Computed values

crystal & symmetry & case & lab value & functional & remark & result \\
\hline
Sr2GaO4 & No. 139 & - & - & DFT (PBEsol) & - & elastic modulus C44 34.31 GPa; Poisson's ratio (Voigt–Reuss–Hill average) 0.337; polycrystalline longitudinal sound velocity 5.579 km s⁻¹; transverse elastic wave velocity in the polycrystal 2.768 km s⁻¹; elastic Debye temperature θ_D 389.4 K \\
LaTiPd2 & P4/mmm & on the lattice of LaScPd2 & - & rev-vdW-DF2 & - & mean density of states in a window of roughly ±0.2 eV centred on E_F 1.215 states/eV per atom \\
Cs2Rb2Mg3CdP4 & Fmm2 & - & - & DFT (PBEsol) & - & m_h* (harmonic average over directions) 0.679 m_e; G_H 17.33 GPa; VRH-averaged elastic modulus E 41.77 GPa; Γ-point frequency of the computational cell's topmost phonon branch 318.0 cm^-1; mixing enthalpy with respect to P4mm CsRbMg2P2 and P4mm CsRbCd2P2 -5.241 meV atom⁻¹; Poisson's ratio (Voigt–Reuss–Hill average) 0.205 \\
Hf3WC4 & No. 221 & - & - & vdW-DF-cx & doubtful: it includes the strain energy of another functional's geometry & formation enthalpy -0.79 eV/atom \\
Mg2AgInSe4 & No. 121 & - & - & r2SCAN meta-GGA & - & average electron effective mass 0.17 m_e \\
MgZn4S2Se3 & No. 160 & - & - & DFT (PBEsol) & - & V/N 21.8 Å3/atom \\
Ti2TaSn & No. 123 & - & - & HSE06 hybrid DFT & - & V/N 18.0 Å3/atom \\
ZrTiC & No. 59 & - & - & vdW-DF-cx & - & mean density of states in a window of roughly ±0.2 eV centred on E_F 0.699 states/eV per atom \\
Ag8Al & I4/mmm & +3% biaxial strain in the (110) plane & - & HSE06 hybrid DFT & - & theoretical band gap 0.00 eV \\
CaAgSeBr & R-3m & on the lattice of CaAgSeI & - & HSE06+D3 & - & average nearest-neighbor distance 2.839 Å; average of the 3 shortest interatomic distances from the Br site 2.938 Å \\
CsInS2 & R-3m & - & - & DFT (PBEsol) & - & minimum optical phonon frequency ω_min at the Γ point (imaginary modes negative) 56.07 cm^-1; average electronic part of the relative permittivity 6.074; mean long-wavelength refractive index 2.465; signed birefringence (n_ε − n_ω) -0.169 \\
zincblende InN & - & - & InN (P63mc): volume = 15.39 Å³/atom (diffraction) & DFT-LDA & - & V/N 15.0 Å3/atom \\
La2RuTe & R-3m & - & - & r2SCAN meta-GGA & - & formation enthalpy -0.92 eV/atom \\
Ti2Si3C5 & No. 119 & - & - & DFT (PBEsol) & doubtful: the gap is so narrow that the bands may be inverted & average electron effective mass 0.39 m_e \\
CaGeTe2 & No. 123 & - & - & DFT (PBEsol) & - & V/N 28.7 Å3/atom \\
Rb2ZnCl4 & No. 139 & - & - & DFT-LDA & - & bulk elastic modulus 30 GPa \\
HfTiAg & No. 129 & - & - & HSE03 & - & theoretical band gap 0.00 eV \\
La3CoSn & No. 221 & - & - & SevenNet-l3i5 (machine-learned potential) & - & V/N 31.0 Å3/atom \\
CaSO4 & I41/amd & - & CaSO4 (orthorhombic, Cmcm): formation enthalpy = -1434.1 kJ/mol, or -2.4772 eV/atom (298 K) & r2SCAN meta-GGA & - & formation enthalpy -2.42 eV/atom \\
Pd5Mg & No. 189 & on the lattice of Pd5Zn & - & HSE06 hybrid DFT & doubtful & mean density of states in a window of roughly ±0.2 eV centred on E_F 0.737 states/eV per atom \\
MgSiO3 & No. 12 & +1.6% biaxial strain in the (001) plane & unstrained MgSiO3 (enstatite, Pbca): band gap = 8.8 eV (300 K, normal-incidence specular reflectance) & vdW-DF3-opt1 & - & theoretical band gap 4.49 eV \\
TaPd6In & No. 123 & - & - & r2SCAN meta-GGA & - & theoretical band gap 0.00 eV \\
Mo4Se5STe2 & P1 & - & - & MACE-MPA-0+D3(BJ) (machine-learned potential) & - & V/N 21.2 Å3/atom \\
CeSnO4 & No. 123 & -3% biaxial strain in the (001) plane & - & SevenNet-l3i5 (machine-learned potential) & - & minimum optical phonon frequency ω_min at the Γ point (imaginary modes negative) -200.8 cm^-1 \\
CuPd & No. 156 & on the lattice of RhPd & - & r2SCAN meta-GGA & - & basal-plane ρλ 6.794 10⁻¹⁶ Ω m²; out-of-plane (c-axis) ρλ product 14.82 10⁻¹⁶ Ω m² \\
Ta3GeC & No. 63 & - & - & r2SCAN meta-GGA & - & theoretical density 14.34 g/cc; average nearest-neighbor distance 2.270 Å; unit-cell edge length a 3.320 Å; unit cell dimension b 10.58 Å; unit-cell parameter c 8.273 Å; average of the 8 shortest interatomic distances from the Ge site 2.677 Å \\
BeZnPbSiAs4 & No. 82 & - & - & MACE-MPA-0 (machine-learned potential) & - & G_H 23.87 GPa; VRH-averaged elastic modulus E 63.67 GPa; elastic modulus C11 83.12 GPa; elastic modulus C12 52.87 GPa; elastic modulus C13 52.37 GPa; elastic modulus C33 92.98 GPa \\
Ag3TaSe2Te2 & No. 35 & - & - & DFT (PBEsol) & - & V/N 29.8 Å3/atom \\
CsRbPb2STe2 & Cm & +3.6% shear strain between [001] and [010] & - & DFT (PBEsol) & - & theoretical min. direct gap 1.229 eV \\
Sc2SbBi & P63/mmc & - & - & DFT (PBEsol) & - & V/N 25.5 Å3/atom \\
2H-SiC & No. 186 & -1.2% uniaxial strain along [1-100] & - & SevenNet-l3i5 (machine-learned potential) & - & E(ε) − E(0) 1.540 meV atom⁻¹; uniaxial normal stress (compression negative) -3.908 GPa \\
Li2SiSe3 & No. 44 & - & - & AM05 & - & m_h* (harmonic average over directions) 0.867 m_e \\